DFT results

| crystal | space group | functional | volume [Å³/atom] | experiment |
|---|---|---|---|---|
| InSnMoO6 | P4_2nm, #102 | r2SCAN+U | 12.0 | - |
| VO(AsO4) (vanadyl arsenate) | P2_1/c, #14 | r2SCAN+rVV10 | 11.7 | volume 11.92 Å³/atom (298 K, diffraction) |
| A-site-ordered perovskite ErCu3Fe4O12 | - | r2SCAN+U | 9.9 | volume 9.77 Å³/atom (300 K, diffraction) |
| cubic cesium lead trifluoride | - | r²SCAN | 22.6 | volume 21.77 Å³/atom (diffraction) |
| LiSi2N3 | Cmc2_1, #36 | r²SCAN | 9.7 | - |
| Ce2Mo2C3 | C2/m | r²SCAN | 15.2 | - |
| Ba3SnO5 | I4/mcm, #140 | r²SCAN | 18.5 | - |
| BaPr2ZnS5 | I4/mcm | r²SCAN | 24.0 | volume 23.47 Å³/atom (diffraction) |
| RbIn(SeO3)2 | Pnma, #62 | r²SCAN | 17.1 | volume 16.77 Å³/atom (200 K, diffraction) |
| Li2SiO3 | Cmc21 | r²SCAN | 9.8 | volume 9.84 Å³/atom (diffraction) |
| Sr2NBr (strontium nitride bromide) | R-3m, #166 | r²SCAN | 24.5 | volume 24.37 Å³/atom (diffraction) |
| Bi6RuO12 | P-1 | r²SCAN | 15.0 | - |